C7H16F3NO3S in P-1, at 2 GPa
functional: DD-RSH-CAM
calculated band gap: 11.51 eV

Ca2Pt2In in C2/c, +1.5% biaxial strain in the (100) plane
functional: MS-PBEl
calculated band gap: 0.00 eV

Pb4TaNbO9 in P3c1
functional: TPSS
calculated band gap: 2.10 eV

Sr3Cu2Zn2As4 in P-3m1, -1.2% biaxial strain in the (0001) plane
functional: HSE06
calculated band gap: 0.52 eV

MgNb2O6 in P-31m, on the lattice of MgV2O6
functional: HSE12
calculated band gap: 5.10 eV
observed: unstrained MgNb2O6 (Pbcn): optical gap = 4.2 eV (single crystal, 15 K, optical absorption edge)

Rb4KNaLi2Te4 in I-42m
functional: HSE06
calculated band gap: 2.84 eV

K2Na3Br5 in C2/m
functional: HSE06
calculated band gap: 5.07 eV

IrAl8 in I4/mmm, -2.25% biaxial strain in the (110) plane
functional: PBEsol
calculated band gap: 0.00 eV

KSrGeO3F in P-6m2
functional: LDA
calculated band gap: 2.64 eV

LaTiP2 in R-3m
functional: r2SCAN
calculated band gap: 0.00 eV

pavonite (AgBi3S5), -1.5% biaxial strain in the (100) plane
functional: HSE06
calculated band gap: 1.17 eV
observed: unstrained AgBi3S5 (C2/m): band gap = 0.6 eV (polycrystal, 295 K, diffuse reflectance absorption edge)

In2PbZrO6 in R3, on the lattice of Sc2PbZrO6
functional: GW (G₀W₀@r2SCAN)
calculated band gap: 4.13 eV

Ag2HgSiS4 in Pmn2_1, -1.5% biaxial strain in the (001) plane
functional: PBE0
calculated band gap: 2.43 eV

CoRh3Sb4S4 in R3, on the lattice of CoRh3As4S4
functional: LC-ωPBE
calculated band gap: 5.88 eV

Se in C2/c, +1% biaxial strain in the (001) plane
functional: PBEsol+D3(BJ)
calculated band gap: 0.83 eV
observed: unstrained Se (hexagonal tellurium structure): band gap = 1.8 eV (298 K)

Ba2Ge2AsP3 in C2, -1.6% uniaxial strain along [001]
functional: r2SCAN
calculated band gap: 0.71 eV

IrPt4Ni3Si4 in Pm
functional: BEEF-vdW
calculated band gap: 0.00 eV

CaCr7O12 in Im-3
functional: HSE06
calculated band gap: 0.00 eV

CH7Ga3O in P-1, -1.2% biaxial strain in the (010) plane
functional: PBEsol+D3(BJ)
calculated band gap: 2.59 eV

LiCd3Ta2Pd18 in I4mm
functional: HSE12s
calculated band gap: 0.00 eV

Sr3Cd2O5 in Immm
functional: SCAN+rVV10
calculated band gap: 0.17 eV

Ba2GeSe2S2 in P2_1/m, on the lattice of Ba2SiSe2S2
functional: evGW0@PBEsol
calculated band gap: 3.13 eV

ordered Cs0.5K1.5S in Fmmm
functional: vdW-DF-C09
calculated band gap: 2.01 eV

COS in R3m, at 8 GPa
functional: DD-r2SCANH
calculated band gap: 6.37 eV